Simulation summary

Q: What does HSE06@PBE give for 2H-GaP(11-20) surface (film thickness 7.8 Å)?
A: The calculated minimum direct band gap is 2.654 eV.
In experiments on GaP (wurtzite, P63mc), the band gap is 2.13 eV (nanostructure, 4 K).